Calculated properties

A film, in (001) orientation, of aluminum nitride (AlN) (≈10 Å thick, Al → Sc substitution at the outermost Al sites) was studied in LDA, where its electron affinity (EA) equals 2.60 eV.
Within LDA, a two-dimensional (2D) nanosheet of cadmium(II) chloride (CdCl2) (P-4m2, no. 115) (1L) is found to have an electron affinity (EA) of 4.70 eV.
A sheet of SnS was studied in r²SCAN+rVV10, where its electron affinity (EA) equals 3.04 eV.
The (100) surface of Ag2GeS3 (Cmc21, no. 36) (17.5 Å slab) was studied in r²SCAN, where its electron affinity (EA) equals 4.50 eV.
Within PBE0@PBE, the (11-20) surface of GaTaC2 (R3m, no. 160) (3.4 Å slab) is found to have an electron affinity (EA) of 2.65 eV.
The (10-10) surface of wurtzite GaN (P63mc) (5.6 Å film) was studied in optB88-vdW, where its electron affinity (EA) equals 4.06 eV. In experiments on it, the electron affinity is 4.06 eV ((10-10) face, scanning tunnelling spectroscopy in vacuum).
Within PBE, a two-dimensional (2D) nanosheet of PbSnI2Br2 is found to have an electron affinity (EA) of 4.21 eV.
Within PBEsol, the (10-10) surface of MgCaO2 (R-3m, no. 166) (3.7 Å slab) is found to have an electron affinity (EA) of 1.91 eV.
The (010) surface of Al2PAs (Cm) (17.9 Å film) was studied in PBE, where its electron affinity (EA) equals 4.43 eV.
The (10-10) surface of 6H-ZnS (P63mc) (7.5 Å film) was studied in revPBE+D3, where its electron affinity (EA) equals 3.71 eV. In experiments on ZnS (zincblende, F-43m), the electron affinity is 3.9 eV.
The (111) surface of disodium oxide (Na2O) (Fm-3m, no. 225) (12.8 Å slab) was studied in PBEsol, where its electron affinity (EA) equals 1.43 eV.
Within optB88-vdW, a two-dimensional (2D) nanosheet of W3MoS6Se2 (Cm, no. 8) (layer count 2) (remark: doubtful) is found to have an electron affinity (EA) of 4.03 eV.
Within BLYP, a two-dimensional (2D) nanosheet of InGaSSe (remark: doubtful) is found to have an electron affinity (EA) of 4.52 eV.
The (001) surface of bismuth disulfide (BiS2) (C2/m, no. 12) (4.4 Å slab) was studied in PBE, where its electron affinity (EA) equals 4.10 eV.
Within PBEsol, the (110) surface of Ag3Br2I (I4/mmm) (8.7 Å film) is found to have an electron affinity (EA) of 4.40 eV.
Within PBEsol, the (110) surface of cadmium(II) oxide (CdO) (F-43m, no. 216) (9.0 Å slab) is found to have an electron affinity (EA) of 5.22 eV.
The (110) surface of zinc-blende silicon carbide (13.9 Å film with H-terminated surfaces) was studied in PBE, where its electron affinity (EA) equals 3.39 eV.
Within HSE06@PBE, the (010) surface of Ga3AlP2As2 (Cm, no. 8) (4.0 Å slab) is found to have an electron affinity (EA) of 3.42 eV.
A sheet of HfSe2 was studied in HSE06, where its electron affinity (EA) equals 4.79 eV.
A two-dimensional (2D) nanosheet of boron nitride (BN) (P-6m2, no. 187) (layer count 2) was studied in r²SCAN+rVV10 (remark: doubtful), where its electron affinity (EA) equals 1.06 eV. Experiment gives BN (cubic, F-43m) an electron affinity of -0.3 eV.
Within PBEsol, the (0001) surface of ScInO3 (R-3, no. 148) (4.8 Å slab) is found to have an electron affinity (EA) of 3.26 eV.
The (11-20) surface of Al2AsSb (R3m) (12.6 Å film) was studied in SCAN, where its electron affinity (EA) equals 4.30 eV.
The (11-20) surface of Zn5S3Se2 (R3m, no. 160) (7.9 Å slab) was studied in PBE, where its electron affinity (EA) equals 3.72 eV.
The (100) surface of Al2GaAs3 (I-4m2, no. 119) (4.0 Å slab) was studied in HSE06, where its electron affinity (EA) equals 3.47 eV.